In the lab, bulk AgGaTe2 (I-42d) shows a band gap of 1.36 eV. Within GGA-PBE, the (110) surface plane of silver gallium telluride (AgGaTe2) in I-42d (8.9 Å thick layer) is found to have a calculated minimum direct band gap of 1.334 eV.
NbTiN2 in P4/mmm was studied in revPBE, where its mean density of states in a window of roughly ±0.4 eV centred on E_F equals 0.447 states/eV per atom.
As measured, bulk MgLa (Pm-3m) has a band gap of 0 eV (a metal, no gap). the (110) B2 MgLa surface (8.4 Å thick layer) was studied in r²SCAN, where its calculated bandgap energy equals 0.0 eV.
Within GGA-PBE, ZnSiN2 in P21/c is found to have a Hill shear modulus of 87.19 GPa, an aggregate Young's modulus Y (VRH) of 223.6 GPa, a frequency of the highest optical mode at Γ in the computed cell of 887.9 cm⁻¹, a ν_VRH of 0.282, a polycrystalline longitudinal sound velocity of 7.965 km/s and a polycrystalline shear wave velocity of 4.387 km/s.
Within GGA-PBE, the (10-10) TaNb2N3 surface in R32 (4.4 Å thick layer) is found to have a workfunction of 3.9 eV.
Within SevenNet-0 (machine-learned potential), Sn2GeSiO8 in Pm is found to have a Hill shear modulus of 102.6 GPa, an aggregate Young's modulus Y (VRH) of 265.1 GPa, a ν_VRH of 0.292, a polycrystalline longitudinal sound velocity of 7.606 km/s, a polycrystalline shear wave velocity of 4.124 km/s and a θ_D from the mean sound velocity of 621.9 K.
Within PET-OMat-S (machine-learned potential), a neutral Al-on-As antisite (site 1 of 4) in GaAlAsSb in Pm (32-atom cell, from the pure elements) is found to have a ΔE_f of 2.4 eV.
Within PBE+D3(BJ), Sn2SSe3 in Pm is found to have a cell length a of 5.961 Å, a cell length b of 3.800 Å, a cell parameter along the c axis of 6.572 Å, a theoretical density of 5.649 g/cm³, a ⟨d_NN⟩ of 2.667 Å and a β angle of the conventional unit cell of 90.02 degrees.
Mg3Cd3Zn6Se8S4 in Cm was studied in PET-MAD-S 1.6 (machine-learned potential), where its formation energy from the elements equals -1.0 eV per atom.
Neutral interstitial H (H_i) in Sn2Ge5Si in P3m1 (supercell size: 32 atoms) was studied in GGA-PBEsol, where its maximum host-atom displacement equals 0.471 Å.
Within r²SCAN, δ-molybdenum mononitride in P6_3mc is found to have a mean density of states in a window of roughly ±0.4 eV centred on E_F of 0.379 states/eV per atom.
In the lab, ZnS (P63mc) shows a band gap of 3.84 eV (6H). 6H-zinc sulphide was studied in GGA-PBEsol, where its calculated bandgap energy equals 2.3 eV.
Within r²SCAN, the (110) TiFe surface in Pm-3m (12.4 Å thick layer) is found to have a workfunction of 4.5 eV.
the (010) WGeSi surface in Cmcm (8.1 Å thick layer) was studied in r²SCAN (remark: doubtful: it includes the strain energy of another functional's geometry), where its surface energy γ equals 2.0 J/m^2.
A neutral O vacancy defect (Vac_O) (4-fold site) in CsSbP2O8 in P-3 (relative to the pure elements, supercell of 36 atoms) was studied in GGA-PBEsol, where its ΔE_f equals 3.8 eV.
Within GGA-PBEsol, TiTaCN in R3m is found to have a mean density of states in a window of roughly ±0.4 eV centred on E_F of 0.329 states/eV per atom.
Cd2As3P in C2 was studied in r²SCAN, where its electron effective mass equals 0.25 m0.
As incorporated on the Ge sublattice (As_Ge) (site 1 of 7) in Ge7Si3 in Cm (1 of 21 replaced) was studied in LDA, where its substitution energy equals 0.6 eV.
Ba2MgInGe2 in Pmm2 was studied in GGA-PBEsol, where its mean density of states in a window of roughly ±0.4 eV centred on E_F equals 0.483 states/eV per atom.
The (100) surface of SrAu2As2 in P4/nmm (4.5 Å film) was studied in GGA-PBEsol, where its workfunction equals 3.9 eV.
Within optB88-vdW, Co3Si in P6_3/mmc is found to have a mean density of states in a window of roughly ±0.2 eV centred on E_F of 1.053 states/eV per atom.
Within GGA-PBEsol, the (11-20) InGa2Sb2As surface in P3m1 (4.3 Å thick layer) is found to have an electron affinity of 3.8 eV.
the (001) Y2HfO5 surface in Cmcm (16.3 Å thick layer) was studied in GGA-PBE, where its electron affinity equals 1.3 eV.
Within LDA, a sheet of 3R-NbS2 in R3m (2 layers) is found to have a mean density of states in a window of roughly ±0.2 eV centred on E_F of 0.838 states/eV per atom.
A neutral O vacancy defect (Vac_O) in corundum-type gallium(III) oxide (supercell size: 40 atoms) was studied in r²SCAN, where its mean outward NN displacement Δr around the defect equals -0.089 Å and its maximum host-atom displacement equals 0.302 Å.
P incorporated on the Sb sublattice (P_Sb) in zinc-blende aluminum antimonide (1 of 16 replaced) was studied in revTPSS (remark: doubtful: it includes the strain energy of another functional's geometry), where its substitution energy equals -0.7 eV.
Within r²SCAN, the (010) surface of Ti4CN3 in C2/m (7.5 Å film) (remark: doubtful: it includes the strain energy of another functional's geometry) is found to have a surface energy γ of 3.2 J/m^2.
Measurements on GaSe (R3m) find a band gap of 2.3 eV (film, doped, 3 layers, 77 K, Scanning tunnelling spectroscopy). Within HSE06@PBE, a 2D slab of 3R-gallium(II) selenide (3L) is found to have a calculated minimum direct band gap of 1.949 eV.
the (11-20) CdZnTe2 surface in R3m (9.0 Å thick layer) was studied in PBE0@PBE, where its valence band maximum below the vacuum level equals 6.1 eV.
A neutral Pb vacancy (site 1 of 2) in Pb3ZrTi2O9 in Pmm2 (30-atom cell, from the pure elements) was studied in MACE-MPA-0+D3(BJ) (machine-learned potential), where its ΔE_f equals 3.9 eV.
Within GGA-PBEsol, the (100) surface of BaMgSi in P4/nmm (6.9 Å film) is found to have a surface energy γ of 0.9 J/m^2.
Within GGA-PBEsol, a neutral Ti vacancy defect (Vac_Ti) in CuCoTiO4 in Imma (relative to the pure elements, supercell of 28 atoms) is found to have a ΔE_f of 8.1 eV.